Calculated properties

ScNiB4 [No. 139] by DFT (r2SCAN) -> V/N 9 Å³ per atom [experimental value: ScNiB4 (Pbam): volume 8.84 Å³/atom (diffraction)]
MgPd4 [P213] by DFT (r2SCAN) -> V/N 15 Å³ per atom
Cs2Y2S3 [No. 166] by r2SCAN+rVV10 -> V/N 32 Å³ per atom
CsWNSe2 [No. 57] by r2SCAN+rVV10 -> V/N 29 Å³ per atom
Hf6N [No. 51] by DFT (r2SCAN) -> V/N 20 Å³ per atom
ScWO5 [No. 15] by r2SCAN+U -> V/N 16 Å³ per atom
CuZn2InO4 [No. 164] by DFT (r2SCAN) -> V/N 13 Å³ per atom
TaNi2Ru [No. 131] by DFT (r2SCAN) -> V/N 13 Å³ per atom
NaZr4C2O4 [No. 10] by DFT (r2SCAN) -> V/N 14 Å³ per atom
Cs2Sn2O3 [No. 166] by DFT (r2SCAN) -> V/N 26 Å³ per atom [experimental value: Cs2Sn2O3 (Pnma): volume 26.63 Å³/atom (diffraction)]
Sc3SbSe6 [No. 12] by r2SCAN+rVV10 -> V/N 25 Å³ per atom
Pt2Hf7N6 [R-3m] by DFT (r2SCAN) -> V/N 13 Å³ per atom